At the G0W0 from r2SCAN level, strontium metatantalate (SrTa₂O₆) (Pm-3, No. 200) shows a calculated QP gap at the G0W0 level of 3.95 eV. When SrTa2O6 (Pnma) is measured, the band gap is 4.4 eV (powder, diffuse-reflection absorption spectroscopy).